Calculated properties

[PET-OMat-S (machine-learned potential)] Ni₂PI (P6̄m2): V/N = 17 A^3/atom
[hybrid DFT (HSE06)] AlMo₄S₈ (F4̄3m), ε_biax = +1.5% in the (001) plane: net magnetization = 0.1 μ_B/atom
[GFN1-xTB (tight binding)] hcp Cu (P6₃/mmc), ε_biax = -2% in the (0001) plane: V/N = 14 A^3/atom [observed: unstrained Cu (Fm-3m): volume 11.50 Å³/atom (diffraction)]
[DFT (LDA)] MoW₂O₉ (Cmmm): minimum optical phonon frequency ω_min at the Γ point (imaginary modes negative) = -336.9 cm⁻¹
[DFT (PBEsol)] MoW (Cmmm), ε_biax = -4.5% in the (001) plane: longest Mo–neighbour distance in the first coordination sphere = 2.757 Å, perpendicular strain ε⊥ along the (001) normal = 4.056 %
[rev-vdW-DF2] B1 NbC: computed energy band gap = 0.0 eV [observed: band gap 0 eV (NaCl type, a metal, no gap)]
[DFT (LDA)] PbI₂, freestanding sheet: directionally averaged hole effective mass (harmonic mean) = 0.920 m_e, mean in-plane stiffness (2D Young's modulus) = 14.29 N/m
[DFT (PBE)] Ga7PSb6 (R3m): electronic DOS in a window of about ±0.4 eV centered on the Fermi energy = 0.057 states/eV per atom
[PET-OMAD-S (machine-learned potential)] Ni₆GeSi (P4/mmm), ε_biax = +2% in the (001) plane: V/N = 11 A^3/atom
[DFT (PBEsol)] VNbN₂ (P6̄), ε_biax = -1.5% in the (0001) plane: perpendicular strain ε⊥ along the (0001) normal = 0.533 %
[PET-MAD-S 1.6 (machine-learned potential)] anti-ReO3 Cu₃N (remark: without LO-TO splitting): ω_max(Γ) = 680 cm⁻¹ [observed: Cu3N (cubic anti-ReO3, Pm-3m): highest zone-centre phonon 629.1 cm⁻¹ (film, FTIR reflectivity and transmissivity)]
[DFT (r2SCAN)] ZnSbBiS (P4/nmm), under an applied pressure of 3 GPa: electronic DOS in a window of about ±0.2 eV centered on the Fermi energy = 0.122 states/eV per atom
[AM05] VSi5C6 (P-4m2), +1.5% uniaxial strain along [001]: electronic DOS in a window of about ±0.4 eV centered on the Fermi energy = 0.211 states/eV per atom
[EAM (force field)] tetrataenite (FeNi), under an applied pressure of 5 GPa: minimum optical phonon frequency ω_min at the Γ point (imaginary modes negative) = 394.5 cm⁻¹
[DFT (LDA)] CaSrO₂ (R3̄m): static k value = 17
[DFT (PBEsol)] CdMg₂AsP (Pmm2), uniaxial strain ε = -1.2% along [010]: longest As–neighbour distance in the first coordination sphere = 2.774 Å, mean transverse normal strain = 0.311 %
[MACE-MPA-0 (machine-learned potential)] MgGeNAs (P3m1) (remark: without LO-TO splitting): ω_max(Γ) = 639 cm⁻¹
[DFT (LDA)] Al₂Cu (P3̄m1): electronic DOS in a window of about ±0.2 eV centered on the Fermi energy = 0.234 states/eV per atom
[DFT (r2SCAN)] CuTh₂ (I4/mcm): density = 11.47 g cm⁻³, average nearest-neighbor distance = 3.015 Å, cell parameter a = 7.316 Å, cell length c = 5.710 Å, average of the 10 shortest interatomic distances from the Cu site = 3.047 Å [observed: a = 7.28 Å (CuAl2 type (C16), X-ray powder diffraction)]
[DFT (PBE)] Bi₂Tl (P6/mmm): cell parameter a = 5.739 Å, cell length c = 3.439 Å, density = 10.53 g cm⁻³, average nearest-neighbor distance = 3.355 Å [observed: a = 5.68, c = 3.37 Å (hexagonal AlB2-type, powder XRD)]
[DFT (PBEsol)] NiFe₂Mo₂Si₄ (P3m1): density = 6.444 g cm⁻³, average nearest-neighbor distance = 2.328 Å, cell parameter a = 3.777 Å, cell length c = 9.899 Å, average of the 8 shortest interatomic distances from the Fe site = 2.348 Å
[PBE+U] V₂K₃RbO₆ (P6₃/mcm): net magnetization = 0.2 μ_B/atom
[DFT (PBEsol)] Ga₂ZnSe₄ (Ama2), (001) biaxial strain, ε∥ = +1%, ε⊥ = 0: average nearest-neighbor distance = 2.412 Å, shortest Se–neighbor distance in the first coordination shell = 2.371 Å, longest Se–neighbour distance in the first coordination sphere = 2.494 Å
[PBE0@PBE] BaSb₂O₆ (P3̄1m): computed lowest direct band-gap energy E_dir = 5.510 eV
[DFT (LDA)] Al₂AsSb (R3m): conduction-band effective mass = 0.11 m_e
[DFT (PBE)] LaTe₃, freestanding sheet, biaxial strain ε∥ = +1%: strain-induced change in total energy = 2.562 meV/atom, average in-plane stress (tensile positive) = 1.567 N/m
[LAK] Pb₃Tl (Fm3̄m): computed energy band gap = 0.0 eV
[MACE-MPA-0 (machine-learned potential)] RuCoSi4 (R-3m) (remark: doubtful: it relaxed to a cell whose proportions differ from the given one's by over 8%; without LO-TO splitting): ω_max(Γ) = 334 cm⁻¹
[PET-MAD-S 1.6 (machine-learned potential)] Ag3AsS3 (R3c): E_f = -0.2 eV atom⁻¹ [observed: formation enthalpy -121.4 kJ/mol (powder, 298 K, EMF with solid electrolyte)]
[WC] MoVTaSi₆ (P2) (remark: doubtful: it includes the strain energy of another functional's geometry): E_f = -0.5 eV atom⁻¹
[MACE-MPA-0 (machine-learned potential)] HfZrNbGeO8 (I-4): V/N = 11 A^3/atom
[AM05] TiSn₂Pb₃O₉ (Pm), ε_biax = +0.8% in the (001) plane (remark: doubtful): directionally averaged hole effective mass (harmonic mean) = 0.832 m_e